Calculated properties

DFT (PBEsol) predicts that orthorhombic Co3 Mo1 (No. 59) has an atomic volume of 11.1 Å³/atom. In experiments on Co3 Mo1 (P63/mmc), the volume is 11.69 Å³/atom (diffraction).
DFT (r2SCAN) gives monoclinic Ag1 Al5 Ir1 Y1 (No. 12) (+2% axial strain in the [010] direction) an atomic volume of 18.3 Å³/atom.
MACE-MPA-0 (machine-learned potential) predicts that monoclinic Bi3 O9 Sc1 V2 (No. 12) has an atomic volume of 13.4 Å³/atom.
DFT (LDA) predicts that rutile RuO₂ has an atomic volume of 10.1 Å³/atom. In experiments on it, the volume is 10.45 Å³/atom (diffraction).
BEEF-vdW predicts that cubic Ge1 Ni1 (No. 198) has an atomic volume of 13.4 Å³/atom. As measured, Ge1 Ni1 (Pnma) has a volume of 13.40 Å³/atom (diffraction).
PET-OMat-S (machine-learned potential) predicts that tetragonal Ca3 Ga2 O6 (No. 139) (+2% axial strain in the [100] direction) has an atomic volume of 12.7 Å³/atom.
r²SCAN+rVV10 gives trigonal Ba1 I1 O6 Rh1 (No. 149) (external pressure of 10 GPa) an atomic volume of 13.9 Å³/atom.
vdW-DF2 predicts that NaCl-type SnS has an atomic volume of 27.7 Å³/atom. In the lab, it shows a volume of 24.39 Å³/atom (diffraction).
DFT (PBEsol) predicts that monoclinic Ba1 O8 P2 Si1 (No. 12) (-1.6% (001) biaxial strain) has an atomic volume of 12.1 Å³/atom.
DFT (PBEsol) gives Bi2WO6 (Aea2) an atomic volume of 13.8 Å³/atom. In experiments on Bi2WO6 (Pca21), the volume is 13.53 Å³/atom (296 K, diffraction).
DFT (LDA) predicts that tetragonal Au3 Cd1 (No. 139) has an atomic volume of 17.2 Å³/atom. Experimentally, Au3 Cd1 (P4/mmm) has a volume of 17.46 Å³/atom (diffraction).
DFT (PBEsol) gives AgBSe2 (C2/c) an atomic volume of 18.1 Å³/atom.
r²SCAN+rVV10 gives VTe2 (P-6m2) an atomic volume of 27.1 Å³/atom. As measured, VTe2 (C2/m) has a volume of 24.47 Å³/atom (diffraction).
PET-OMat-S (machine-learned potential) gives Ni7Pd2 (P-31m) an atomic volume of 11.9 Å³/atom.
r²SCAN+D3(BJ) gives rhombohedral Ag2 Cl6 K1 P1 (No. 146) (remark: doubtful) an atomic volume of 30.5 Å³/atom.
DFT (r2SCAN) predicts that trigonal Al2 As3 In2 N1 (No. 156) has an atomic volume of 22.2 Å³/atom.